Simulation summary

| formula | symmetry | experiment | method | remark | result |
|---|---|---|---|---|---|
| Al3PAs2 | I-4m2, No. 119 | - | SG4 | - | elastic tensor component C13 60.61 GPa; elastic tensor component C33 113.4 GPa; elastic tensor component C44 52.07 GPa; Poisson's ratio (Voigt–Reuss–Hill average) 0.282; Vickers hardness (empirical model) 6.060 GPa; isotropic aggregate VP 6.319 km/s |
| PdPtMn2 | P4/mmm, No. 123 | ordered moment = 4.093 μB (L1_0 (CuAu-I type), Pt/Pd disordered, for Mn, 296 K, neutron powder diffraction) | DFT-HSE06 | not the ground state | elastic tensor component C13 125.5 GPa; elastic tensor component C33 151.0 GPa; elastic tensor component C44 88.33 GPa; maximum spin magnetic moment on a single atom 4.398 Bohr magnetons; Poisson's ratio (Voigt–Reuss–Hill average) 0.330; isotropic aggregate VP 4.326 km/s |
| Ba4H4IBr3 | I4mm, No. 107 | - | DFT-PBEsol | - | elastic tensor component C13 23.71 GPa; elastic tensor component C33 37.71 GPa; elastic tensor component C44 17.05 GPa; Poisson's ratio (Voigt–Reuss–Hill average) 0.280; isotropic aggregate VP 3.267 km/s; transverse sound velocity vt of the polycrystalline aggregate 1.804 km/s |
| NiMgP | P-6m2, No. 187 | - | DFT-PBEsol | - | elastic tensor component C13 53.66 GPa; elastic tensor component C33 107.5 GPa; elastic tensor component C44 30.44 GPa; Poisson's ratio (Voigt–Reuss–Hill average) 0.306; isotropic aggregate VP 6.247 km/s; transverse sound velocity vt of the polycrystalline aggregate 3.300 km/s |
| Zn2GeSiP4 | I-4, No. 82 | - | DFT-PBEsol | - | elastic tensor component C13 64.27 GPa; elastic tensor component C33 135.3 GPa; elastic tensor component C44 68.61 GPa; Poisson's ratio (Voigt–Reuss–Hill average) 0.248; isotropic aggregate VP 6.425 km/s; transverse sound velocity vt of the polycrystalline aggregate 3.718 km/s |
| ZrRuAuZn | I-4m2 | - | DFT-PBEsol | - | elastic tensor component C13 155.8 GPa; elastic tensor component C33 243.7 GPa; elastic tensor component C44 68.19 GPa; directionally averaged bare plasma frequency 4.683 eV; unscreened plasma energy in the basal plane 2.902 eV; Drude plasma energy ħω_p along the c axis 6.997 eV |
| Ga2PdV | P4/mmm, No. 123 | - | DFT-PBEsol | - | elastic tensor component C13 150.9 GPa; elastic tensor component C33 203.7 GPa; elastic tensor component C44 82.45 GPa; directionally averaged bare plasma frequency 4.279 eV; unscreened plasma energy in the basal plane 3.886 eV; Drude plasma energy ħω_p along the c axis 4.972 eV |
| ordered Mg0.5Zn0.5Se | P3m1, No. 156 | - | DFT-PBEsol | - | elastic tensor component C13 37.20 GPa; elastic tensor component C33 96.43 GPa; elastic tensor component C44 15.25 GPa; Poisson's ratio (Voigt–Reuss–Hill average) 0.346; isotropic aggregate VP 4.353 km/s; transverse sound velocity vt of the polycrystalline aggregate 2.113 km/s |
| ScKS2 | P-3m1, No. 164 | - | DFT (LDA) | - | elastic tensor component C13 29.24 GPa; elastic tensor component C33 123.2 GPa; elastic tensor component C44 30.72 GPa; Poisson's ratio (Voigt–Reuss–Hill average) 0.255; isotropic aggregate VP 6.117 km/s; transverse sound velocity vt of the polycrystalline aggregate 3.507 km/s |
| ZnPdSr | P-6m2, No. 187 | - | DFT-HSE06 | - | elastic tensor component C13 31.76 GPa; elastic tensor component C33 51.27 GPa; elastic tensor component C44 22.39 GPa; Poisson's ratio (Voigt–Reuss–Hill average) 0.328; isotropic aggregate VP 3.536 km/s; transverse sound velocity vt of the polycrystalline aggregate 1.790 km/s |
| AgScZr2 | P4mm | - | DFT-PBEsol | - | elastic tensor component C13 81.88 GPa; elastic tensor component C33 111.6 GPa; elastic tensor component C44 59.60 GPa; directionally averaged bare plasma frequency 3.588 eV; unscreened plasma energy in the basal plane 3.765 eV; Drude plasma energy ħω_p along the c axis 3.204 eV |
| PdLaSi | P-6m2, No. 187 | - | HISS+SOC | - | elastic tensor component C13 72.06 GPa; elastic tensor component C33 113.3 GPa; elastic tensor component C44 24.24 GPa; Poisson's ratio (Voigt–Reuss–Hill average) 0.376; isotropic aggregate VP 4.441 km/s; transverse sound velocity vt of the polycrystalline aggregate 1.979 km/s |
| Mg2ScAg | P4mm | - | DFT-PBEsol | - | elastic tensor component C13 47.77 GPa; elastic tensor component C33 61.24 GPa; elastic tensor component C44 46.58 GPa; directionally averaged bare plasma frequency 4.494 eV; unscreened plasma energy in the basal plane 4.470 eV; Drude plasma energy ħω_p along the c axis 4.541 eV |
| Al2GeS | I-42d, No. 122 | - | DFT-PBEsol | - | elastic tensor component C13 50.10 GPa; elastic tensor component C33 100.2 GPa; elastic tensor component C44 42.63 GPa; Poisson's ratio (Voigt–Reuss–Hill average) 0.287; isotropic aggregate VP 6.026 km/s; transverse sound velocity vt of the polycrystalline aggregate 3.291 km/s |
| Cs2SN2 | R-3m | - | DFT (LDA) | - | elastic tensor component C13 9.72 GPa; elastic tensor component C33 55.70 GPa; elastic tensor component C44 11.41 GPa; Poisson's ratio (Voigt–Reuss–Hill average) 0.279; isotropic aggregate VP 3.052 km/s; transverse sound velocity vt of the polycrystalline aggregate 1.689 km/s |
| Ga2AlBAs4 | P-42m | - | DFT (LDA) | - | elastic tensor component C13 63.05 GPa; elastic tensor component C33 131.1 GPa; elastic tensor component C44 65.83 GPa; Poisson's ratio (Voigt–Reuss–Hill average) 0.251; Vickers hardness (empirical model) 7.935 GPa; isotropic aggregate VP 5.628 km/s |